| formula | symmetry | case | theory | remark | result | experimental value |
|---|---|---|---|---|---|---|
| Ca$_{2}$ZnO$_{3}$ | P-3m1 | - | HSE06 | - | theoretical VBM–CBM gap 4.8 eV | - |
| MgVPO$_{2}$F$_{8}$ | Cm | - | PET-OMat-S+D3(BJ) (machine-learned potential) | - | mean atomic volume 14 A^3/atom | - |
| disilver carbonate | P2$_{1}$/m | at 4 gigapascals | HSEsol | - | theoretical VBM–CBM gap 1.8 eV | Ag2CO3 (monoclinic, P21/m) at ambient pressure: band gap = 2.5 eV |
| Ge$_{3}$Si$_{5}$ | R3m | - | LAK | doubtful: it includes the strain energy of another functional's geometry | enthalpy of formation 0.0 eV/atom | - |
| Sn$_{3}$Ge$_{3}$S$_{3}$Te$_{2}$Se | Cm | - | PET-MAD-S 1.6 (machine-learned potential) | - | transverse sound velocity v$_{t}$ of the polycrystalline aggregate 1.802 km/s; Debye temperature (elastic) 199.4 K | - |
| NaAgLi$_{2}$ZrO$_{4}$ | Cm | - | r2SCAN | - | average distance d$_{avg}$ from Na to the 5 nearest atoms 2.413 Å; average distance d$_{avg}$ from Ag to the 5 nearest atoms 2.490 Å | - |
| CdRuPdIn | F-43m | - | HISS+SOC | - | theoretical VBM–CBM gap 0.0 eV | - |
| Cs2LiScCl6 | P-3m1 | - | PET-OMat-S (machine-learned potential) | - | elastic tensor component C$_{44}$ 1.82 GPa; VRH Poisson's ratio 0.313; polycrystalline longitudinal sound velocity 2.546 km/s; transverse sound velocity v$_{t}$ of the polycrystalline aggregate 1.328 km/s; Debye temperature (elastic) 142.0 K | - |
| IrCu$_{2}$ | Immm | - | MACE-MPA-0 (machine-learned potential) | - | enthalpy of formation 0.2 eV/atom | - |
| ZrS2 | R-3m | -1% biaxial strain in the (0001) plane | MACE-MPA-0+D3(BJ) (machine-learned potential) | - | energy difference ΔE with respect to the unstrained lattice 2.471 meV atom⁻¹; average in-plane stress (tensile positive) -1.801 GPa | - |
| CdMg$_{3}$O$_{4}$ | Cmmm | - | PBEsol | - | mean atomic volume 10 A^3/atom | - |
| PdNi$_{5}$ | Cmmm | - | r2SCAN | - | softest optical mode frequency at q = 0 (negative if unstable) 151.7 cm^-1 | - |
| Al$_{4}$GeHfO$_{10}$ | Amm2 | - | PBEsol | - | mean atomic volume 11 A^3/atom | - |
| BaPt3B2 | P6/mmm | - | PET-MAD-S 1.6 (machine-learned potential) | - | G$_{Hill}$ 61.59 GPa; Young's modulus E in the Hill approximation 164.6 GPa; elastic tensor component C$_{11}$ 248.1 GPa; elastic tensor component C$_{12}$ 128.7 GPa; elastic tensor component C$_{13}$ 123.7 GPa; elastic tensor component C$_{33}$ 254.9 GPa | - |
| TiGe | P-6m2 | on the lattice of SnGe | HSE06 | - | theoretical VBM–CBM gap 0.0 eV | - |
| Mg$_{7}$Sb | P-6m2 | - | r2SCAN+SOC | - | enthalpy of formation -0.1 eV/atom | - |
| Al$_{3}$P$_{2}$As | Imm2 | - | PBEsol | doubtful | m$_{e}$* 0.31 mₑ | - |
| indium gallium zinc oxide | R3m | uniaxial strain ∥ [1-100]: +0.75% | PBEsol | - | softest optical mode frequency at q = 0 (negative if unstable) 86.56 cm^-1 | - |
| Li$_{2}$NbPO$_{6}$ | R-3 | - | optPBE-vdW | doubtful | hole effective mass (harmonic mean over directions) 2.046 mₑ | - |
| MgPbSn4Se6 | P2/m | - | PBEsol | - | bulk elastic modulus 56 GPa | - |
| CaCrMnP$_{2}$ | I-4m2 | - | HSE06 | doubtful: it relaxed to a cell whose proportions differ from the given one's by over 8% | enthalpy of formation -0.6 eV/atom | - |
| CsInS$_{2}$ | R-3m | - | PET-OMAD-S (machine-learned potential) | - | mean atomic volume 26 A^3/atom | - |
| Ga5P3As2 | R3m | - | MN15-L | - | theoretical VBM–CBM gap 1.6 eV | GaAs0.4P0.6 (alloy, F-43m): band gap = 2.1 eV (300 K) |
| Sr$_{3}$Sc$_{2}$Cu$_{2}$O$_{5}$Se$_{2}$ | I4/mmm | - | PBEsol | - | elastic tensor component C$_{13}$ 59.18 GPa; elastic tensor component C$_{33}$ 116.5 GPa; elastic tensor component C$_{44}$ 21.19 GPa; VRH Poisson's ratio 0.335; polycrystalline longitudinal sound velocity 5.138 km/s; transverse sound velocity v$_{t}$ of the polycrystalline aggregate 2.558 km/s | - |
| carborundum | C2/m | - | HSE06 | - | minimum first-shell distance around Si 1.903 Å; longest Si–neighbour distance in the first coordination sphere 1.917 Å | - |
| NaAuS$_{2}$ | P4/mbm | - | BEEF-vdW | - | hole effective mass (harmonic mean over directions) 1.044 mₑ; elastic tensor component C$_{11}$ 35.02 GPa; elastic tensor component C$_{12}$ 29.17 GPa; elastic tensor component C$_{13}$ 12.02 GPa; elastic tensor component C$_{33}$ 114.5 GPa | - |
| TeP$_{2}$O$_{6}$F$_{2}$ | P-3 | - | HSE06+D3 | - | cell parameter a 5.213 Å; lattice constant c 6.811 Å; ρ$_{calc}$ 3.352 g/cm³; mean distance to the closest neighbouring atom 1.574 Å; minimum first-shell distance around Te 2.135 Å; longest Te–neighbour distance in the first coordination sphere 2.135 Å | - |
| Rb2SrSnS4 | I-42m | on the lattice of K2SrSnS4 | r2SCAN | - | mean distance to the closest neighbouring atom 2.674 Å; mean Rb-site bond distance (CN = 14) 3.560 Å | - |
| HfMoS$_{3}$Te | P3m1 | - | rVV10 | - | N(E) within ~0.2 eV of E$_{F}$ 0.351 states/eV per atom | - |
| Pb$_{2}$Mg$_{2}$S$_{3}$Se | Pmm2 | - | HISS+SOC | - | theoretical min. direct gap 1.309 eV; hole effective mass (harmonic mean over directions) 0.493 mₑ | - |
| Ta$_{3}$N$_{2}$S | P6$_{3}$/mmc | - | MACE-MPA-0 (machine-learned potential) | - | mean atomic volume 12 A^3/atom | - |
| Ba$_{3}$SrHf$_{2}$Se$_{4}$S$_{4}$ | P1 | - | LDA | doubtful: it includes the strain energy of another functional's geometry | formation energy referenced to the C2 phases of Ba$_{3}$SrHf$_{2}$S$_{8}$ and Ba$_{3}$SrHf$_{2}$Se$_{8}$ -5.807 meV atom⁻¹ | - |